Relaxed structures from a DFT study of interstitial Fe in PbTiO3 (P4mm)

They can include metastable forms and reference structures, such as a clean host or a free molecule. Learned potentials proposed many of the starting structures, and made any amorphous part.

A periodic cell (FeO36Pb12Ti12, charge +3, net moment 5 μB), relaxed in HSE06:
61
Lattice="7.6846 -3.8423 4.4826 3.8423 7.6846 -4.4826 -3.8423 7.6846 4.4826" pbc="T T T"
O 3.844 5.788 -2.66
Fe 3.851 7.687 -2.674
Ti 5.856 5.664 -2.296
O 1.913 1.928 -0.653
O 5.879 5.641 -0.578
O 1.824 5.656 -0.559
O 1.823 9.711 -0.551
Pb 0.024 3.808 0.111
Pb 7.691 3.836 0.104
Pb 3.878 3.856 0.12
Pb 0.012 7.681 0.112
Pb 7.683 7.682 0.09
Pb 3.834 11.515 0.069
Pb -0.007 11.587 0.068
Pb 3.825 7.642 0.277
O 5.766 0.035 1.643
O 5.748 7.659 1.628
O 3.832 9.591 1.604
O 3.844 1.914 1.721
O 7.68 1.927 1.699
O 5.754 3.834 1.719
O 0.015 5.771 1.708
O 3.84 5.773 1.673
O 7.683 5.753 1.706
O 1.946 7.682 1.657
O 0.007 9.599 1.684
O 1.925 11.53 1.674
O 1.906 0.007 1.832
O 0.007 1.899 1.847
O 1.92 3.846 1.759
O 9.634 3.845 1.832
Ti 1.899 9.618 2.115
Ti 5.736 9.573 2.054
Ti 9.505 1.835 2.209
Ti 5.771 1.928 2.176
Ti 2.022 2.017 2.243
Ti 5.776 5.732 2.157
Ti 1.901 5.767 2.17
Ti 9.508 5.852 2.218
O 5.775 -1.913 3.799
O -1.931 5.772 3.841
O 1.942 9.619 3.838
O 5.773 9.619 3.781
O 5.782 1.9 3.901
O 1.932 5.803 3.897
O 5.776 5.776 3.88
O 2.025 1.998 3.967
Pb 3.876 3.874 4.502
Pb -0.047 7.732 4.564
Pb 3.804 7.713 4.551
O -0.007 5.776 6.13
O 5.761 7.704 6.147
O 5.762 -0.009 6.176
O 3.851 1.953 6.215
O 5.711 3.85 6.226
O 1.978 3.858 6.213
O 3.847 5.731 6.209
Ti 5.814 1.894 6.6
Ti 1.881 5.848 6.553
Ti 5.821 5.817 6.586
Pb 3.78 3.882 7.932

A periodic cell (FeO36Pb12Ti12, charge +3, net moment 3 μB), relaxed in HSE06 with forces of up to 0.12 eV/Å left:
61
Lattice="7.6846 -3.8423 4.4826 3.8423 7.6846 -4.4826 -3.8423 7.6846 4.4826" pbc="T T T"
O 3.845 5.88 -2.67
Fe 3.847 7.688 -2.689
Ti 5.85 5.676 -2.292
O 1.916 1.926 -0.678
O 1.841 5.66 -0.565
O 5.861 5.657 -0.571
O 1.842 9.699 -0.55
Pb 0.005 11.563 0.042
Pb 0.022 3.83 0.083
Pb 7.665 3.842 0.08
Pb 3.858 3.856 0.137
Pb 0.011 7.68 0.124
Pb 7.677 7.684 0.104
Pb 3.846 11.515 0.094
Pb 3.817 7.643 0.313
O 5.778 0.042 1.619
O 3.827 1.885 1.726
O 7.696 1.951 1.698
O 5.746 3.825 1.714
O 3.829 5.738 1.743
O 7.696 5.714 1.715
O 0.012 5.758 1.691
O 1.915 7.683 1.733
O 5.769 7.654 1.692
O 0.011 9.611 1.67
O 3.825 9.619 1.675
O 1.895 11.552 1.687
O 1.812 0.007 1.812
O 0.003 1.809 1.822
O 1.878 3.824 1.762
O 9.72 3.845 1.819
Ti 1.898 9.62 2.136
Ti 5.74 9.58 2.068
Ti 9.512 1.84 2.2
Ti 5.771 1.925 2.165
Ti 2.011 2.007 2.244
Ti 5.767 5.73 2.173
Ti 1.896 5.766 2.19
Ti 9.512 5.843 2.217
O 5.788 -1.913 3.776
O -1.935 5.783 3.823
O 5.798 9.645 3.792
O 5.795 1.878 3.888
O 1.897 5.796 3.917
O 5.798 5.774 3.896
O 1.919 9.642 3.863
O 1.993 1.967 3.965
Pb 3.865 3.865 4.505
Pb -0.019 7.73 4.532
Pb 3.819 7.707 4.548
O -0.022 5.816 6.14
O 5.801 7.721 6.139
O 5.786 -0.028 6.174
O 3.858 1.939 6.175
O 5.735 3.849 6.184
O 1.963 3.868 6.167
O 3.857 5.76 6.158
Ti 1.894 5.845 6.534
Ti 5.813 1.895 6.584
Ti 5.822 5.815 6.56
Pb 3.813 3.883 7.971

A periodic cell (FeO36Pb12Ti12, charge +2, net moment 4 μB), relaxed in HSE06:
61
Lattice="7.6846 -3.8423 4.4826 3.8423 7.6846 -4.4826 -3.8423 7.6846 4.4826" pbc="T T T"
O 3.845 5.746 -2.654
Fe 3.845 7.682 -2.68
Ti 5.836 5.683 -2.278
O 1.884 1.908 -0.702
O 1.84 5.658 -0.559
O 5.854 5.661 -0.559
O 1.843 9.693 -0.545
Pb 0.025 3.798 0.122
Pb 7.705 3.839 0.127
Pb 0.021 7.683 0.117
Pb 7.678 7.679 0.104
Pb 3.836 11.513 0.093
Pb 0.009 11.607 0.085
Pb 3.874 3.858 0.152
Pb 3.818 7.646 0.298
O 5.756 0.03 1.627
O 3.84 1.926 1.725
O 7.681 1.91 1.686
O 5.77 3.836 1.727
O 0.012 5.748 1.694
O 3.839 5.749 1.742
O 7.689 5.755 1.705
O 1.91 7.682 1.723
O 5.772 7.665 1.681
O 0.01 9.624 1.676
O 3.83 9.608 1.671
O 1.928 11.538 1.684
O 1.94 0.007 1.822
O 0.002 1.933 1.838
O 1.916 3.839 1.759
O 9.59 3.841 1.839
Ti 1.899 9.625 2.146
Ti 5.749 9.592 2.055
Ti 9.525 1.848 2.209
Ti 5.773 1.922 2.164
Ti 1.995 1.996 2.247
Ti 5.782 5.744 2.178
Ti 1.896 5.765 2.192
Ti 9.528 5.836 2.224
O 5.812 -1.948 3.76
O -1.959 5.805 3.802
O 5.824 9.668 3.78
O 5.797 1.881 3.886
O 1.895 5.79 3.917
O 5.807 5.777 3.901
O 1.913 9.647 3.867
O 1.984 1.964 3.969
Pb 3.869 3.863 4.505
Pb -0.063 7.73 4.582
Pb 3.809 7.71 4.554
O 3.856 1.94 6.132
O 5.747 3.849 6.145
O 1.949 3.858 6.128
O -0.014 5.773 6.133
O 3.847 5.758 6.113
O 5.755 7.708 6.124
O 5.754 -0.013 6.165
Ti 1.89 5.823 6.513
Ti 5.815 5.813 6.532
Ti 5.804 1.899 6.56
Pb 3.822 3.9 8.021

A periodic cell (FeO36Pb12Ti12, charge +1, net moment 3 μB), relaxed in HSE06 with forces of up to 0.21 eV/Å left:
61
Lattice="7.6846 -3.8423 4.4826 3.8423 7.6846 -4.4826 -3.8423 7.6846 4.4826" pbc="T T T"
O 3.851 5.653 -2.639
Fe 3.784 7.621 -2.52
Ti 5.796 5.732 -2.289
O 1.87 1.897 -0.688
O 1.868 5.699 -0.564
O 5.832 5.704 -0.566
O 1.881 9.669 -0.559
Pb 0.026 3.834 0.13
Pb 7.667 3.849 0.145
Pb 0.039 7.673 0.126
Pb 7.673 7.676 0.129
Pb 3.837 11.509 0.122
Pb 0.024 11.554 0.105
Pb 3.851 3.866 0.164
Pb 3.834 7.664 0.349
O 5.744 0.006 1.66
O 3.844 1.928 1.7
O 7.657 1.885 1.67
O 1.923 3.841 1.724
O 5.778 3.846 1.73
O 0.012 5.755 1.7
O 7.676 5.794 1.701
O 1.916 7.683 1.742
O 5.766 7.682 1.736
O 0.011 9.624 1.687
O 3.844 9.603 1.728
O 1.956 11.519 1.679
O 1.952 -0.001 1.8
O 0.002 1.945 1.804
O 3.846 5.754 1.756
O 9.5 3.853 1.856
Ti 5.762 9.606 2.126
Ti 5.784 1.922 2.163
Ti 9.587 1.908 2.192
Ti 1.964 1.954 2.211
Ti 5.798 5.749 2.2
Ti 1.906 5.753 2.195
Ti 9.583 5.8 2.2
Ti 1.907 9.639 2.169
O 5.814 -1.97 3.805
O -1.98 5.812 3.82
O 1.96 1.939 3.93
O 5.8 1.897 3.889
O 1.896 5.76 3.914
O 5.817 5.755 3.922
O 1.904 9.654 3.888
O 5.842 9.683 3.853
Pb 3.855 3.845 4.542
Pb -0.022 7.716 4.613
Pb 3.824 7.714 4.604
O 3.846 1.935 6.148
O 1.935 3.84 6.144
O 5.742 3.84 6.15
O 3.831 5.731 6.133
O -0.004 5.755 6.14
O 5.725 7.676 6.121
O 5.755 0.003 6.158
Ti 5.8 5.818 6.535
Ti 5.793 1.901 6.571
Ti 1.887 5.794 6.555
Pb 3.889 3.92 8.204

A periodic cell (FeO36Pb12Ti12, net moment 2 μB), relaxed in HSE06 with forces of up to 0.16 eV/Å left:
61
Lattice="7.6846 -3.8423 4.4826 3.8423 7.6846 -4.4826 -3.8423 7.6846 4.4826" pbc="T T T"
O 3.771 5.629 -2.6
Fe 3.894 7.615 -2.508
Ti 5.768 5.749 -2.188
O 1.85 1.886 -0.681
O 1.824 5.667 -0.53
O 1.855 9.659 -0.517
O 5.826 5.679 -0.42
Pb 7.695 3.85 0.144
Pb 7.7 7.65 0.113
Pb 0.007 7.692 0.116
Pb 0.003 11.57 0.146
Pb 3.801 11.559 0.138
Pb 0.026 3.798 0.161
Pb 3.881 3.866 0.161
Pb 3.827 7.665 0.305
O 5.759 0.019 1.646
O 7.671 1.896 1.663
O 3.865 1.968 1.73
O 5.795 3.836 1.728
O 1.928 3.854 1.74
O -0.004 5.75 1.705
O 3.842 5.766 1.729
O 7.72 5.767 1.703
O 1.901 7.682 1.703
O 5.784 7.685 1.673
O -0.019 9.617 1.688
O 3.844 9.592 1.694
O 1.933 11.504 1.687
O 2.021 0.071 1.873
O 0.015 1.977 1.858
O 9.548 3.823 1.867
Ti 5.775 9.621 2.036
Ti 5.805 5.752 2.125
Ti 1.895 9.649 2.143
Ti 5.781 1.914 2.165
Ti 9.547 1.86 2.224
Ti 1.891 5.765 2.168
Ti 9.6 5.775 2.245
Ti 1.975 1.977 2.262
O 5.828 -1.98 3.785
O -1.998 5.836 3.806
O 5.861 9.686 3.77
O 5.821 1.876 3.889
O 1.892 5.804 3.892
O 5.813 5.784 3.851
O 1.904 9.651 3.867
O 1.966 1.962 3.99
Pb 3.864 3.868 4.529
Pb 3.824 7.693 4.571
Pb -0.044 7.708 4.653
O 3.866 1.918 6.077
O 5.764 3.845 6.095
O 1.92 3.852 6.075
O 0.02 5.769 6.147
O 3.835 5.765 6.051
O 5.701 7.67 6.13
O 5.755 -0.015 6.189
Ti 1.893 5.784 6.534
Ti 5.777 1.902 6.557
Ti 5.769 5.784 6.554
Pb 3.827 3.85 8.314

A periodic cell (FeO36Pb12Ti12, charge +3, net moment 3 μB), relaxed in DD-RSH-CAM with forces of up to 0.19 eV/Å left:
61
Lattice="7.6846 -3.8423 4.4826 3.8423 7.6846 -4.4826 -3.8423 7.6846 4.4826" pbc="T T T"
O 3.845 5.879 -2.647
Fe 3.846 7.686 -2.647
Ti 5.849 5.676 -2.279
O 1.894 1.907 -0.718
O 1.83 5.643 -0.571
O 5.864 5.642 -0.57
O 1.832 9.709 -0.556
Pb 0.024 3.831 0.1
Pb 7.663 3.839 0.106
Pb 0.018 7.681 0.131
Pb 7.677 7.686 0.117
Pb 3.842 11.512 0.108
Pb 0.011 11.565 0.063
Pb 3.861 3.856 0.153
Pb 3.814 7.644 0.339
O 5.775 0.04 1.612
O 3.825 1.891 1.743
O 7.697 1.945 1.701
O 5.748 3.825 1.716
O 7.699 5.719 1.718
O 0.011 5.758 1.687
O 1.919 7.684 1.74
O 5.765 7.655 1.689
O 0.012 9.614 1.661
O 3.825 9.614 1.677
O 1.899 11.554 1.692
O 1.811 0.005 1.839
O 0.002 1.807 1.844
O 1.885 3.823 1.778
O 9.721 3.844 1.843
O 3.829 5.745 1.754
Ti 1.893 9.625 2.139
Ti 5.746 9.587 2.05
Ti 9.515 1.838 2.206
Ti 5.773 1.919 2.162
Ti 5.776 5.733 2.174
Ti 1.89 5.765 2.193
Ti 9.515 5.845 2.223
Ti 2.007 2.005 2.254
O 5.814 -1.933 3.739
O -1.954 5.809 3.787
O 5.827 9.672 3.756
O 5.804 1.866 3.873
O 1.881 5.804 3.908
O 5.81 5.776 3.884
O 1.905 9.649 3.852
O 1.99 1.969 3.966
Pb 3.87 3.864 4.503
Pb -0.02 7.73 4.555
Pb 3.817 7.705 4.567
O 3.859 1.946 6.145
O 1.966 3.868 6.141
O -0.025 5.81 6.148
O 3.855 5.757 6.125
O 5.793 7.722 6.136
O 5.781 -0.028 6.177
O 5.73 3.849 6.157
Ti 1.895 5.836 6.514
Ti 5.821 5.814 6.537
Ti 5.811 1.897 6.564
Pb 3.822 3.888 7.958

A periodic cell (FeO36Pb12Ti12, charge +3, net moment 5 μB), relaxed in DD-RSH-CAM with forces of up to 0.14 eV/Å left:
61
Lattice="7.6846 -3.8423 4.4826 3.8423 7.6846 -4.4826 -3.8423 7.6846 4.4826" pbc="T T T"
O 3.846 5.796 -2.646
Fe 3.849 7.686 -2.634
Ti 5.858 5.662 -2.289
O 1.9 1.916 -0.689
O 1.813 5.641 -0.567
O 5.884 5.628 -0.581
O 1.815 9.721 -0.558
Pb 0.025 3.806 0.125
Pb 7.691 3.833 0.124
Pb 3.879 3.853 0.137
Pb 0.014 7.682 0.124
Pb 7.686 7.681 0.104
Pb 3.834 11.517 0.089
Pb -0.003 11.59 0.084
Pb 3.819 7.639 0.312
O 5.767 0.035 1.637
O 5.747 7.66 1.632
O 3.832 9.588 1.611
O 3.842 1.917 1.733
O 7.681 1.923 1.702
O 5.755 3.834 1.719
O 0.014 5.768 1.702
O 3.838 5.773 1.686
O 7.684 5.752 1.71
O 1.943 7.681 1.668
O 0.009 9.604 1.676
O 1.924 11.532 1.679
O 1.896 0.007 1.848
O 1.919 3.844 1.768
O 9.641 3.845 1.848
O 0.005 1.89 1.86
Ti 5.741 9.579 2.042
Ti 1.895 9.622 2.119
Ti 9.505 1.831 2.213
Ti 5.772 1.924 2.172
Ti 2.02 2.017 2.249
Ti 5.779 5.733 2.159
Ti 1.894 5.764 2.174
Ti 9.506 5.854 2.222
O 5.791 -1.925 3.765
O -1.943 5.788 3.808
O 1.93 9.625 3.828
O 5.796 9.64 3.752
O 5.786 1.891 3.885
O 1.918 5.804 3.889
O 5.786 5.775 3.869
O 2.026 2.002 3.963
Pb 3.88 3.875 4.5
Pb -0.048 7.733 4.582
Pb 3.804 7.711 4.562
O -0.009 5.778 6.137
O 5.761 7.705 6.146
O 5.762 -0.01 6.178
O 3.853 1.961 6.192
O 1.984 3.86 6.193
O 5.707 3.85 6.209
O 3.848 5.732 6.185
Ti 1.883 5.842 6.535
Ti 5.814 1.894 6.581
Ti 5.823 5.816 6.565
Pb 3.79 3.888 7.93

A periodic cell (FeO36Pb12Ti12, charge +2, net moment 2 μB), relaxed in DD-RSH-CAM:
61
Lattice="7.6846 -3.8423 4.4826 3.8423 7.6846 -4.4826 -3.8423 7.6846 4.4826" pbc="T T T"
O 3.844 5.805 -2.644
Fe 3.844 7.683 -2.636
Ti 5.818 5.706 -2.277
O 1.868 1.892 -0.737
O 1.838 5.659 -0.578
O 5.851 5.665 -0.569
O 1.849 9.69 -0.559
Pb 0.028 3.825 0.132
Pb 7.683 3.846 0.137
Pb 0.026 7.683 0.13
Pb 7.68 7.677 0.122
Pb 3.83 11.515 0.115
Pb 0.018 11.587 0.098
Pb 3.857 3.858 0.174
Pb 3.817 7.651 0.329
O 5.764 0.029 1.618
O 3.829 1.913 1.726
O 7.689 1.922 1.682
O 5.765 3.835 1.717
O 7.697 5.744 1.707
O 0.01 5.752 1.687
O 1.912 7.683 1.739
O 5.769 7.663 1.693
O 0.011 9.622 1.666
O 3.83 9.609 1.687
O 1.918 11.547 1.688
O 1.878 0.003 1.835
O 0.002 1.872 1.841
O 1.904 3.83 1.761
O 9.65 3.842 1.845
O 3.835 5.751 1.757
Ti 1.898 9.63 2.149
Ti 5.754 9.598 2.051
Ti 5.772 1.92 2.153
Ti 9.545 1.868 2.199
Ti 1.974 1.976 2.247
Ti 5.785 5.744 2.178
Ti 1.895 5.761 2.197
Ti 9.55 5.818 2.219
O 5.833 -1.96 3.727
O -1.971 5.819 3.778
O 5.845 9.688 3.758
O 5.807 1.871 3.862
O 1.879 5.788 3.909
O 5.817 5.774 3.887
O 1.902 9.653 3.858
O 1.974 1.954 3.957
Pb 3.864 3.854 4.507
Pb -0.047 7.727 4.598
Pb 3.824 7.715 4.575
O 3.857 1.941 6.12
O 5.738 3.846 6.131
O 1.958 3.857 6.116
O -0.02 5.784 6.139
O 3.849 5.753 6.097
O 5.768 7.713 6.123
O 5.765 -0.02 6.167
Ti 1.891 5.817 6.498
Ti 5.809 5.811 6.514
Ti 5.799 1.9 6.552
Pb 3.83 3.91 8.064

A periodic cell (FeO36Pb12Ti12, charge +1, net moment 1 μB), relaxed in DD-RSH-CAM with forces of up to 0.15 eV/Å left:
61
Lattice="7.6846 -3.8423 4.4826 3.8423 7.6846 -4.4826 -3.8423 7.6846 4.4826" pbc="T T T"
O 3.846 5.735 -2.583
Fe 3.829 7.663 -2.583
Ti 5.796 5.727 -2.232
O 1.872 1.896 -0.716
O 1.836 5.638 -0.538
O 5.847 5.66 -0.525
O 1.844 9.689 -0.528
Pb 0.019 7.687 0.136
Pb 7.702 7.661 0.136
Pb 3.819 11.535 0.133
Pb 0.015 11.583 0.139
Pb 0.023 3.797 0.164
Pb 3.851 3.842 0.186
Pb 7.696 3.84 0.177
Pb 3.819 7.66 0.325
O 5.75 0.019 1.631
O 3.834 1.915 1.745
O 7.69 1.905 1.697
O 5.774 3.831 1.73
O 0.005 5.735 1.692
O 3.839 5.754 1.747
O 7.7 5.755 1.711
O 1.908 7.684 1.729
O 5.764 7.674 1.685
O 0.006 9.637 1.679
O 3.834 9.596 1.692
O 1.936 11.544 1.711
O 1.916 3.826 1.769
O 1.924 -0.004 1.896
O -0.001 1.914 1.896
O 9.582 3.836 1.908
Ti 5.77 9.614 2.048
Ti 5.778 1.908 2.162
Ti 9.562 1.87 2.243
Ti 1.893 5.762 2.183
Ti 5.794 5.755 2.165
Ti 1.899 9.634 2.155
Ti 1.963 1.958 2.27
Ti 9.575 5.792 2.252
O 5.826 -1.969 3.752
O -1.983 5.826 3.777
O 5.858 9.69 3.761
O 5.815 1.863 3.871
O 1.868 5.798 3.892
O 5.828 5.79 3.873
O 1.897 9.649 3.865
O 1.972 1.959 3.975
Pb 3.864 3.859 4.559
Pb -0.044 7.713 4.637
Pb 3.83 7.711 4.584
O 3.845 5.804 6.047
O 3.859 1.905 6.066
O 5.79 3.848 6.08
O 1.9 3.859 6.062
O 5.762 7.706 6.139
O 5.765 -0.021 6.179
O -0.019 5.786 6.159
Ti 5.784 1.905 6.548
Ti 1.902 5.789 6.521
Ti 5.785 5.794 6.535
Pb 3.844 3.871 8.249

A periodic cell (FeO36Pb12Ti12, charge +1, net moment 3 μB), relaxed in DD-RSH-CAM with forces of up to 0.13 eV/Å left:
61
Lattice="7.6846 -3.8423 4.4826 3.8423 7.6846 -4.4826 -3.8423 7.6846 4.4826" pbc="T T T"
Fe 3.811 7.646 -2.658
O 3.922 5.718 -2.643
Ti 5.839 5.678 -2.256
Ti 1.872 5.712 -2.157
O 1.872 1.899 -0.719
O 5.865 5.666 -0.547
O 1.851 9.698 -0.538
O 1.863 5.68 -0.37
Pb 0.069 3.824 0.14
Pb 0.052 7.658 0.138
Pb 7.678 7.666 0.133
Pb 3.833 11.504 0.114
Pb 7.722 3.816 0.203
Pb 3.855 3.876 0.181
Pb -0.007 11.616 0.15
Pb 3.809 7.63 0.33
O 5.728 0.011 1.64
O 3.83 1.924 1.726
O 7.614 1.9 1.683
O 0 5.749 1.712
O 7.679 5.789 1.732
O 1.921 7.687 1.739
O 5.763 7.668 1.7
O 0.023 9.605 1.692
O 3.834 9.593 1.688
O 1.959 11.521 1.71
O 1.932 0.007 1.844
O 1.919 3.823 1.771
O 5.757 3.849 1.752
O 9.566 3.918 1.844
O 3.852 5.756 1.759
O 0.014 1.919 1.86
Ti 5.746 9.588 2.063
Ti 5.778 1.919 2.173
Ti 5.788 5.743 2.201
Ti 1.897 5.756 2.161
Ti 9.537 5.84 2.239
Ti 1.902 9.626 2.165
Ti 1.986 1.973 2.258
O 5.799 -1.956 3.744
O -1.969 5.808 3.784
O 5.83 9.672 3.775
O 5.798 1.881 3.891
O 1.886 5.766 3.879
O 5.806 5.759 3.913
O 1.901 9.638 3.874
O 1.989 1.959 3.971
Pb 3.866 3.86 4.502
Pb -0.064 7.732 4.611
Pb 3.831 7.738 4.627
O 3.847 1.947 6.14
O 1.943 3.846 6.133
O 5.728 3.838 6.144
O 3.829 5.718 6.128
O -0.016 5.764 6.123
O 5.747 7.647 6.113
O 5.757 -0.008 6.162
Ti 1.878 5.814 6.514
Ti 5.82 5.82 6.521
Ti 5.796 1.894 6.556
Pb 3.841 3.917 8.016

A periodic cell (FeO36Pb12Ti12, net moment 2 μB), relaxed in DD-RSH-CAM with forces of up to 0.18 eV/Å left:
61
Lattice="7.6846 -3.8423 4.4826 3.8423 7.6846 -4.4826 -3.8423 7.6846 4.4826" pbc="T T T"
O 3.744 5.645 -2.559
Fe 3.89 7.626 -2.557
Ti 5.804 5.722 -2.158
O 1.845 1.883 -0.714
O 1.795 5.634 -0.526
O 1.834 9.678 -0.525
O 5.841 5.666 -0.379
Pb 7.685 7.647 0.115
Pb 0.005 7.692 0.121
Pb 3.806 11.553 0.147
Pb 0.021 3.784 0.187
Pb 3.894 3.873 0.163
Pb 7.693 3.858 0.167
Pb 0.014 11.591 0.187
Pb 3.837 7.662 0.333
O 5.759 0.022 1.639
O 7.672 1.893 1.672
O 3.869 1.975 1.736
O 5.802 3.834 1.735
O 1.936 3.856 1.744
O -0.003 5.743 1.697
O 3.837 5.772 1.72
O 7.719 5.774 1.71
O 1.908 7.683 1.693
O 5.775 7.687 1.667
O -0.019 9.616 1.687
O 3.844 9.574 1.681
O 1.937 11.482 1.681
O 2.021 0.099 1.905
O 0.017 1.975 1.909
O 9.549 3.826 1.915
Ti 5.777 9.621 2.037
Ti 5.804 5.752 2.114
Ti 1.894 9.644 2.144
Ti 9.53 1.842 2.247
Ti 5.781 1.912 2.163
Ti 1.887 5.765 2.164
Ti 1.993 1.991 2.28
Ti 9.579 5.795 2.258
O 5.823 -1.979 3.756
O -1.993 5.833 3.783
O 5.817 5.784 3.83
O 5.857 9.69 3.752
O 5.824 1.869 3.874
O 1.891 5.802 3.872
O 1.901 9.655 3.857
O 1.997 1.984 3.989
Pb 3.865 3.859 4.54
Pb 3.819 7.699 4.566
Pb -0.061 7.709 4.682
O 3.833 5.785 6.021
O 3.865 1.9 6.066
O 1.91 3.847 6.054
O 5.775 3.838 6.07
O 0.039 5.771 6.124
O 5.7 7.67 6.136
O 5.759 -0.015 6.185
Ti 1.895 5.784 6.516
Ti 5.765 5.777 6.536
Ti 5.777 1.902 6.551
Pb 3.829 3.851 8.26
